O6Sc2SnTi (R-3) / r²SCAN+rVV10 / average volume per atom 13.5 Å³/atom
NiZrSe5 (Cmcm) / r²SCAN+rVV10 / average volume per atom 22.2 Å³/atom
BiCoO3 (Pnma) / r2SCAN / average volume per atom 10.9 Å³/atom
H2Li2P2Zn3 (P212121) / r2SCAN / average volume per atom 14.1 Å³/atom
BInSe5Sn (C2/m) / r²SCAN+rVV10 / average volume per atom 25.0 Å³/atom
Ag3AlP2 (P63/mmc) / r²SCAN+rVV10 / average volume per atom 18.0 Å³/atom
Sr2CrOsO6 (R-3) / r²SCAN+U / average volume per atom 11.9 Å³/atom
Mo2PdCu (P21), no spin / r2SCAN / average volume per atom 14.5 Å³/atom
Al8Fe3Pd4 (Pm-3m) / r2SCAN / average volume per atom 14.0 Å³/atom
Ni3GaP3 (Imm2) / r²SCAN+rVV10 / average volume per atom 15.0 Å³/atom
Co4Ni3Pd (Amm2) / r2SCAN / average volume per atom 11.3 Å³/atom
Fe2MnSn (Cmcm) / r2SCAN / average volume per atom 14.6 Å³/atom
BrCoF (Pmn21) / r²SCAN+rVV10 / average volume per atom 19.1 Å³/atom
Sn3MoO6 (P21/c) / r²SCAN+rVV10 / average volume per atom 14.6 Å³/atom
CdMn2O6U (R3) / r²SCAN+U / average volume per atom 13.1 Å³/atom
AlN4PZn2 (Pmn21) / r²SCAN+rVV10 / average volume per atom 10.3 Å³/atom
Zr3C (R3) / r2SCAN / average volume per atom 18.8 Å³/atom
AlO3Rh (Pc), spin-restricted / r2SCAN / average volume per atom 9.6 Å³/atom
BiO6V3 (Pna21) / r²SCAN+U+rVV10 / average volume per atom 11.7 Å³/atom
O7Si2W2 (C2/m) / r²SCAN+U / average volume per atom 11.8 Å³/atom
GeO5W (P21/c) / r²SCAN+rVV10 / average volume per atom 10.7 Å³/atom
GeO2Si2 (P1) / r2SCAN / average volume per atom 16.6 Å³/atom
F3Ga (P6322) / r²SCAN+U / average volume per atom 10.8 Å³/atom; vs experiment: F3Ga (R-3c): volume = 11.77 Å³/atom (293 K, diffraction)
Ti4Mn4Al (P3m1) / r2SCAN / average volume per atom 14.1 Å³/atom
C5H5N3S3 (C2/c) / HSE06+D3 / average volume per atom 12.2 Å³/atom; vs experiment: volume = 12.66 Å³/atom (294 K, diffraction)
GaO4Zr (P1) / r2SCAN / average volume per atom 12.0 Å³/atom
Co2PtSc (Pm) / r2SCAN / average volume per atom 14.2 Å³/atom
Co3MnN4 (P-43m) / r2SCAN / average volume per atom 9.6 Å³/atom
FeIrMn3Pd3 (P4mm) / r2SCAN / average volume per atom 14.3 Å³/atom
AuGaS4Ti (P21/c) / r²SCAN+rVV10 / average volume per atom 21.2 Å³/atom
BMn6Si2 (P-62m) / r2SCAN / average volume per atom 11.9 Å³/atom
Ba2Sc2Te5 (Immm) / r2SCAN / average volume per atom 33.9 Å³/atom